DFT results

- ZrTiCoPd (P4mm), (110) surface, 6.3 Å film: hybrid DFT (HSE06) (remark: doubtful: it includes the strain energy of another functional's geometry) specific surface energy 1.7 J m-2
- P1 Sr2 (Fd-3m), (110) surface plane, film 11.0 angstroms in thickness: optB88-vdW electronic density of states near the Fermi level (within about 0.2 eV) 0.368 states/eV per atom
- Al1 Ca1 Pt1 (P4/nmm), (100) surface plane, film 4.2 angstroms in thickness: AM05 (remark: doubtful) electronic density of states near the Fermi level (within about 0.2 eV) 0.613 states/eV per atom
- Br3 Cs1 (Pnma), (010) surface plane, film 13.1 angstroms in thickness: hybrid DFT (HSE06) ionization potential (IP) 6.9 eV
- Ag1 F2 (I4/mcm): hybrid DFT (HSE06) theoretical smallest direct gap 1.081 eV [experimental value: Ag1 F2 (alpha-Ag1 F2, Pbca): band gap 2.2 eV (ceramic, spectroscopic ellipsometry)]
- C1 Cu1 Nb2 S2 (P3m1): DFT-LDA electronic density of states near the Fermi level (within about 0.4 eV) 0.282 states/eV per atom
- Al1 Co2 Si2 (P-3m1): hybrid DFT (HSE06) electronic density of states near the Fermi level (within about 0.2 eV) 0.220 states/eV per atom
- Co1 S6 Ti3 (R-3), neutral vacant Ti site (VTi) (site 1 of 2), 30-atom supercell: r2SCAN+rVV10 (remark: doubtful: the cells may be in different spin or electronic states, so their differences needn't come from the stated change) electronic density of states near the Fermi level (within about 0.4 eV) 0.393 states/eV per atom